Computed values

Measurements on LaPdO3 (Pnma) find a volume of 12.86 Å³/atom (diffraction). When LaPdO3 (Pnma) is calculated with r²SCAN, the cell volume per atom is 13.0 Å^3/atom.
When Hf15ZrO32 (P1) is calculated with r²SCAN, the cell volume per atom is 11.6 Å^3/atom.
Experiment gives CrTi2O5 (C2/c) a volume of 10.37 Å³/atom (diffraction). We ran r²SCAN+U+rVV10 on CrTi2O5 (P-1) and found that its cell volume per atom is 10.5 Å^3/atom.
We ran PBEsol on AlZr4N3 (P63/mmc) and found that its cell volume per atom is 13.9 Å^3/atom.
We ran r²SCAN on CuBeGaSe3 (Cc) and found that its cell volume per atom is 20.2 Å^3/atom.
We ran HSE06 on CrTaO4 (chromium tantalate) (I41md) and found that its cell volume per atom is 10.8 Å^3/atom.
When K16ZrSi7Se8S16 (Cm) is calculated with r²SCAN+rVV10, the cell volume per atom is 28.3 Å^3/atom.
We ran r²SCAN on Mg2In2Te5 (C2) and found that its cell volume per atom is 35.9 Å^3/atom.
When SrCa3V4O12 (Pm) is calculated with r²SCAN+U, the cell volume per atom is 11.0 Å^3/atom.
When Pr2Ni5B4 (C2/m) is calculated with r²SCAN, the cell volume per atom is 12.5 Å^3/atom.
We ran r²SCAN on LiZnBO3 (Cc) and found that its cell volume per atom is 9.8 Å^3/atom.
We ran r²SCAN on Zr15NiSi16 (Cm) and found that its cell volume per atom is 17.5 Å^3/atom.
When MgZrN2 (R-3m) is calculated with r²SCAN, the cell volume per atom is 11.4 Å^3/atom.
We ran r²SCAN on Tl2Cu2Hf3Se8 (C2/m) and found that its cell volume per atom is 24.8 Å^3/atom.
We ran r²SCANh on Ag8Cd4FeSn3Se12S4 (Cm) and found that its cell volume per atom is 26.4 Å^3/atom.
When PbBi2Te4 (R-3m) is calculated with HSE06+D3, the cell volume per atom is 32.5 Å^3/atom.
When Zr3TaC4 (Pm-3m) is calculated with r²SCAN, the cell volume per atom is 12.5 Å^3/atom.
Experiment gives Co3O2(BO3) (Pbam) a volume of 9.17 Å³/atom (diffraction). We ran r²SCAN+U on Co3O2(BO3) (Pbam) and found that its cell volume per atom is 9.2 Å^3/atom.
When Ba3Ni2O7 (I4/mmm) is calculated with r²SCAN, the cell volume per atom is 13.5 Å^3/atom.
We ran r²SCAN on Fe4Zn (I4/m) and found that its cell volume per atom is 12.1 Å^3/atom.
We ran HSE06 on HfP2S6 (Fdd2) and found that its cell volume per atom is 28.6 Å^3/atom.
We ran r²SCAN on CoGe2 (cobalt digermanide) (Cmce) and found that its cell volume per atom is 14.1 Å^3/atom.
When Pb2IrO6 (P42/mnm) is calculated with r²SCAN, the cell volume per atom is 13.1 Å^3/atom.
We ran r²SCAN on Mg2O(SO4) (C2/m) and found that its cell volume per atom is 12.6 Å^3/atom.